Computed values

Calculations on the (100) surface of beta-GaAlO3 (C2/m) (5.9 Å film) with WC yield a theoretical band gap of 2.9 eV. In the lab, GaAlO3 (alloy, R-3c) shows a band gap of 6.45 eV (film, XPS energy-loss onset).
With PBEsol, we obtain for the ordered TiNiGe$_{0.5}$Si$_{0.5}$(010) surface (P2$_1$/m, No. 11) (7.3 Å thin film) a theoretical band gap of 0.0 eV.
With PBEsol, we obtain for CSi$_7$ (R3, No. 146) a theoretical band gap of 0.0 eV.
Calculations on a sheet of BiSbTe3 (R3m) (3 layers) with HSE06@PBE yield a theoretical band gap of 0.6 eV.
Calculations on HfS$_2$Se$_2$Te$_2$Zr$_2$ (C2, No. 5) with rVV10 (remark: doubtful: the gap is so narrow that the bands may be crossed or inverted) yield a theoretical band gap of 0.1 eV.
With LDA, we obtain for Pb$_6$S$_3$Se$_2$Te (C2/m, No. 12) a theoretical band gap of 0.2 eV.
Calculations on the ordered Ga$_{0.25}$Al$_{0.75}$P$_{0.75}$As$_{0.25}$(11$\bar{2}$0) surface (R3m, No. 160) (9.7 Å thin film) with HSE06 yield a theoretical band gap of 1.6 eV.
Calculations on a freestanding sheet of PtSSe (P2$_1$/m, No. 11) (1 monolayer) with r2SCAN+D3(BJ) yield a theoretical band gap of 1.7 eV.
With revPBE, we obtain for ordered CdS$_{0.5}$Se$_{0.5}$ (R$\bar{3}$m, No. 166) a theoretical band gap of 0.0 eV.
With PBE, we obtain for the (11-20) surface of Sr2NF (R-3m) (3.8 Å film) a theoretical band gap of 0.4 eV.
With HSE06, we obtain for Al$_3$BIn$_2$N$_6$ (P1, No. 1) a theoretical band gap of 3.5 eV.
Calculations on the beta-Ge$_3$N$_4$(0001) surface (P6$_3$/m, No. 176) (4.6 Å thin film) with PBEsol yield a theoretical band gap of 0.5 eV.
With PBE, we obtain for the (11-20) surface of HfMoN2 (P-6m2) (7.5 Å film) a theoretical band gap of 0.0 eV.
Calculations on the (110) surface of MgO (Fm-3m) (7.5 Å film) with PBE+D3 yield a theoretical band gap of 1.9 eV. Experimentally, bulk MgO (Fm-3m) has a band gap of 7.8 eV (direct).
With PBE0@PBE, we obtain for wurtzite ZnO (P63mc) a theoretical band gap of 3.2 eV. Measurements on it find a band gap of 3.2 eV (300 K).
With r2SCAN+rVV10, we obtain for alpha-OSn (P4/nmm, No. 129) (remark: doubtful: so small a gap may close between the k-points) a theoretical band gap of 0.0 eV. Experimentally, it has a band gap of 0.7 eV.